rhombohedral AlBAsSb [R3m, #160]; PBE+D3(BJ); computed band gap: 0.0 eV
monoclinic Fe2Ga2SiO8 [C2/m, #12]; PBE+U; E_form: -2.2 eV/atom
tetragonal Ba2TiPbO6 [P4mm, #99]; DFT (PBEsol); modulus of rigidity (Hill average): 74.66 GPa; VRH-averaged elastic modulus E: 186.3 GPa; C11: 258.6 GPa; C12: 84.40 GPa; C13: 73.01 GPa; C33: 161.4 GPa
trigonal Te [P3121]; DFT (PBE); volume per atom: 35 Å³/atom [lab value: volume = 34.00 Å³/atom (diffraction)]
hexagonal IrCuAl6 [P-6m2, #187]; revTPSS; average DOS within approximately ±0.2 eV of the Fermi level: 0.327 states/eV per atom
tetragonal SnMgS2 [P4mm, #99]; DFT-LDA; computed direct gap E_g,dir: 0.984 eV
tetragonal CrZrCN [P4/mmm, #123]; DFT (PBEsol) (remark: not the ground state); density: 6.500 g/cc; mean nearest-neighbour distance: 2.150 Å; a: 3.171 Å; c lattice constant: 4.300 Å; mean bond length between the Cr site and its 6 nearest neighbours: 2.211 Å
tetragonal MnFe2Ni2 [I4mm, #107], uniaxially strained by -1% along [001]; DFT (PBE); mean transverse normal strain: 0.377 %